Calculated properties

At the r2SCAN with HSE06 band edges level, a terbium substitutional on vanadium in AlV3O9 (space group No. 15) (site 8f at 0.12 0.1 0.18) (remark: 4f levels left out) shows an ε(2+/+) − E_v of 1.23 eV and an E_c − ε(2+/+) of 2.67 eV.
At the r2SCAN level, Ca2BiSbO6 (space group R3) shows a square root of the c-axis mean-square displacement (MSD) of O at 298 K of 0.097 Å and a root-mean-square displacement of oxygen perpendicular to the c axis at 298 K of 0.089 Å.
At the r2SCAN + spin-orbit coupling level, p-type conduction in TaPtS5 (space group No. 63) (remark: The undoped crystal's own electrons and holes change the coefficient by 10 μV/K or more up to 10²⁰ per cm³ at 300 K, up to 10²¹ at 600 K and up to 10²¹ at 900 K, and the second set's often at heavier doping and lower temperature too. Those values hang on the overlap, and on giving electrons and holes the same relaxation time. r2SCAN can close a real gap. HSE06 gives these bands no gap) shows a maximum PF/τ at 300 K of 0.73 ×10¹⁰ W/(m K² s).
According to r2SCAN + spin-orbit coupling, ScFePt6 (space group P4/mmm) has an orbital moment of Fe for c-axis magnetisation of 0.070 Bohr magnetons and an orbital moment per Fe atom (M ∥ a) of 0.057 Bohr magnetons.
According to r2SCAN with HSE06 band edges, an oxygen self-interstitial in anatase (TiO2) (in the growth that favours it most) (remark: further charges may be stable) has a charge-state +3 formation energy (E_F at the VB maximum) of -0.84 eV and a charge-state +2 formation energy (E_F at the VB maximum) of 0.29 eV.
According to r2SCAN, AuZn6Ga (space group No. 2) has a principal EFG component V_zz at the Au site of 26.1 ×10²¹ V/m², an Au-site field-gradient asymmetry parameter of 0.09, an Au NQCC (absolute value) of 345 MHz and a highest zero-field quadrupole resonance frequency of the Au nuclei of 173 MHz.
At the r2SCAN + spin-orbit coupling level, Ni2RhSn (space group No. 12) shows a magnetic anisotropy constant K of 0.090 MJ/m³, a magnetic anisotropy energy (MAE) of 0.061 meV per magnetic atom, an anisotropy field of 1.1 T, a dimensionless magnetic hardness (κ) of 1.57 and a theoretical limit of the magnetic energy product (BH)_max of 9 kJ/m³.
According to r2SCAN, Ti2TaMo (space group F-43m) has a stiffness coefficient c44 of 31.7 GPa.
At the r2SCAN level, TiCrCo (space group No. 74) shows an energy of the lowest competing magnetic order relative to the lowest altermagnetic order of 20 meV per magnetic atom.
According to r2SCAN+U, CrSO4·3H2O (space group No. 9) has a per-axis rms displacement of Cr atoms from equilibrium at 298 K of 0.109 Å, a per-axis rms displacement of H atoms from equilibrium at 298 K of 0.182 Å, a per-axis rms displacement of S atoms from equilibrium at 298 K of 0.103 Å and a per-axis rms displacement of O atoms from equilibrium at 298 K of 0.139 Å.
According to r2SCAN, BaGa2GeS6 (space group No. 1) has a per-axis rms displacement of Ba atoms from equilibrium at 0 K of 0.050 Å, a per-axis rms displacement of Ga atoms from equilibrium at 0 K of 0.044 Å, a per-axis rms displacement of Ge atoms from equilibrium at 0 K of 0.042 Å and a per-axis rms displacement of S atoms from equilibrium at 0 K of 0.055 Å.
At the r2SCAN level, PdPtB (space group No. 43) shows a principal EFG component V_zz at the Pt site of -3.34 ×10²¹ V/m² and a Pt-site field-gradient asymmetry parameter of 0.61.
According to r2SCAN + spin-orbit coupling, Mo8Mn (space group I4/mmm) has an orbital moment of Mn for c-axis magnetisation of 0.029 Bohr magnetons and an orbital moment per Mn atom (M ∥ a) of 0.026 Bohr magnetons.
At the r2SCAN shifted to the HSE06 gap level, Na3PaPu2N6 (space group No. 12) shows a direct absorption coefficient at 589 nm of 34 per μm.
At the r2SCAN with HSE06 band edges level, an aluminum substitutional on titanium in tetragonal BaTiO3 (space group No. 99) (in the growth that favours it most) (remark: By its imaginary polar vibration the perfect crystal would distort at 0 K, and these numbers are for the undistorted form) shows a charge-state +1 formation energy (E_F at the VB maximum) of 1.00 eV and a charge-state 0 formation energy (E_F at the VB maximum) of 1.60 eV.
At the r2SCAN level, zeta-MnZn13 shows a universal elastic anisotropy (A_U) of 0.92.
According to r2SCAN + spin-orbit coupling, mobile electrons in Cu2ZrTe2Se (space group No. 12) (remark: The undoped crystal's own electrons and holes change the coefficient by 10 μV/K or more up to 10¹⁸ per cm³ at 300 K, up to 10¹⁹ at 600 K and up to 10²⁰ at 900 K, and the second set's often at heavier doping and lower temperature too. Those values, of which some even have their sign reversed, hang on the gap, and on giving electrons and holes the same relaxation time. r2SCAN usually makes a gap too narrow. HSE06 gives these bands a gap of 0.60 eV) has a thermoelectric power at 900 K and a carrier density of 1e+19 cm⁻³ of 4 uV/K.
At the r2SCAN with HSE06 band edges level, a vacancy on the dysprosium sublattice in rhombohedral DyOF shows a N_unpaired (excluding 4f, q = -1) of 0.00.
According to r2SCAN with HSE06 band edges, Mn on Sb's site in Ba2LaSbO6 (space group R-3) (in the growth that favours it most) has a charge-state +2 formation energy (E_F at the VB maximum) of 0.00 eV, a charge-state +1 formation energy (E_F at the VB maximum) of 0.68 eV, a charge-state 0 formation energy (E_F at the VB maximum) of 1.65 eV and a charge-state -1 formation energy (E_F at the VB maximum) of 2.79 eV.
At the r2SCAN level, Ti3V3Au2 (space group No. 155) shows a principal EFG component V_zz at the Au site of -2.47 ×10²¹ V/m², an Au-site field-gradient asymmetry parameter of 0.00, an Au NQCC (absolute value) of 32.7 MHz and a highest zero-field quadrupole resonance frequency of the Au nuclei of 16.4 MHz.
At the r2SCAN level, RbHgRhF6 (space group P312) shows a Hg NQCC (absolute value) of 154 MHz and a highest zero-field quadrupole resonance frequency of the Hg nuclei of 77.1 MHz.
According to G0W0@HSE06, ThOTe (space group No. 129) (on the r2SCAN structure) (remark: it relaxed far from the starting structure) has a calculated energy gap of 1.96 eV. When it is measured, the optical gap is 1.45 eV (at an unstated temperature, by optical absorption, on a single crystal).
At the r2SCAN level, Ca3Pd6PtB2 (space group No. 166) shows a principal EFG component V_zz at the Pt site of -30.7 ×10²¹ V/m² and a Pt-site field-gradient asymmetry parameter of 0.00.
At the HSE06 + spin-orbit coupling level, p-type conduction in 6H-CdI2 (space group No. 164) shows a thermoelectric power at 300 K and a carrier density of 1e+18 cm⁻³ of 514 uV/K, a thermoelectric power at 300 K and a carrier density of 1e+19 cm⁻³ of 323 uV/K, a thermoelectric power at 300 K and a carrier density of 1e+20 cm⁻³ of 181 uV/K and a thermoelectric power at 300 K and a carrier density of 1e+21 cm⁻³ of 90 uV/K.
According to HSE06 + spin-orbit coupling, p-type conduction in half-Heusler TiRhSb has a peak τ-scaled power factor σS²/τ at 300 K under the constraint abs(S) ≥ 100 μV K⁻¹ of 15 ×10¹⁰ W/(m K² s).
At the r2SCAN level, Ca2Ni4Ga3Ge (space group No. 115) shows a stiffness coefficient c66 of 26.0 GPa.
At the r2SCAN+rVV10 level, BaAuBi (space group P63/mmc) shows an Au NQCC (absolute value) of 436 MHz and a highest zero-field quadrupole resonance frequency of the Au nuclei of 218 MHz.
At the r2SCAN level, Mg2Ir2Zn (space group No. 71) shows a principal EFG component V_zz at the Ir site of -28.5 ×10²¹ V/m² and an Ir-site field-gradient asymmetry parameter of 0.61.
At the r2SCAN level, the 99Ru Mössbauer parameters of SrLa2Ru (space group No. 164) shows a δ(Ru) relative to metallic Ru of 0.32 mm/s, a nuclear quadrupole coupling constant of ruthenium of -0.30 mm/s, a principal EFG component V_zz at the Ru site of -3.90 ×10²¹ V/m² and a Ru-site field-gradient asymmetry parameter of 0.00.
According to r2SCAN, YCuAu4Zn2 (space group No. 166) has a principal EFG component V_zz at the Y site of -0.17 ×10²¹ V/m².
At the HSE06 level, I-42d ZnSnP2(100) on P-4m2 AlInAs2(001) [zincblende (100)], fit 3 (remark: not checked against measurements) shows a VBO (film − the substrate) of -0.10 eV.
According to r2SCAN, CaAuZn4 (space group Cmcm) has an Au NQCC (absolute value) of 168 MHz and a highest zero-field quadrupole resonance frequency of the Au nuclei of 93.2 MHz.